## Cu2SiF8 in No. 12
r2SCAN+U+rVV10 results
volume: 11.5 Å³ per atom

## Nb3MnS6 in No. 182
DFT-r2SCAN results
shear modulus: 52 GPa
Young's modulus: 127 GPa

## AlBeIr4HfSc in No. 123
DFT-PBEsol results
density: 14.71 g/cm³
energy above competing phases: 129 meV/atom
states at Fermi level: 0.06 per eV per atom

## Al12Zn12MgLi4 in No. 217
r2SCAN, for the best-conducting or the mean polarisation results
remark: above a zero of ε1 at 0.73 eV that is too damped to count
energy of the lowest plasmon for the best-conducting or the mean polarisation: 13.84 eV

## Rh4Cu3O8 in No. 166, u: 1.0, j: 0.1, double counting: following, bands: r2scan, kelvin: 600
r2SCAN+DMFT at 600 K with U = 1 eV and J = 0.1 eV, paramagnetic, with an assumed rate for phonons results
remark: with mostly assumed scattering
paramagnet's resistivity at 600 K by DMFT: 752 μΩ cm
paramagnet's Seebeck coefficient at 600 K by DMFT: 87 μV/K

## α-Al2O3, temperature: 300, grain: 20
Boltzmann equation in the hybrid HSE06 results
mean lattice thermal conductivity at 300 K by the Boltzmann equation in HSE06: 36.26 W/(m K)
lattice thermal conductivity in its worst direction at 300 K by the Boltzmann equation in HSE06: 35.09 W/(m K)
ratio of the best direction's lattice thermal conductivity to the worst's at 300 K by the Boltzmann equation in HSE06: 1.10
mean width of the phonons, as a share of their frequency, at 300 K by the Boltzmann equation in HSE06: 0.73 %
share of the lattice thermal conductivity that is tunnelling between modes at 300 K by the Boltzmann equation in HSE06: 1.70 %
mean lattice thermal conductivity in HSE06 at 300 K in grains of 20 nm: 12.7 W/(m K)
measured: thermal conductivity = 30 W/(m K) (300 K)

## Mo3BaTe3 in No. 176
r2SCAN+rVV10 results
shear modulus: 33 GPa
Young's modulus: 83 GPa

## Pb5GaIn4 in No. 123
DFT-PBEsol results
net magnetic moment: 0.00 μB per atom

## Zn5LiN4 in No. 111
DFT-r2SCAN results
formation energy: 0.11 eV per atom

## Au5Ba in No. 191
DFT-PBEsol results
volume: 21.4 Å³ per atom
measured: volume = 21.23 Å³/atom (diffraction)

## Lu3InO6 in Ia-3
DFT-r2SCAN results
shear modulus: 67 GPa
Young's modulus: 178 GPa

## Hg2As3P in C2
r2SCAN's bands fitted to HSE06's (with spin-orbit coupling) results
band gap of the bands used, in HSE06 with spin-orbit coupling: 0.60 eV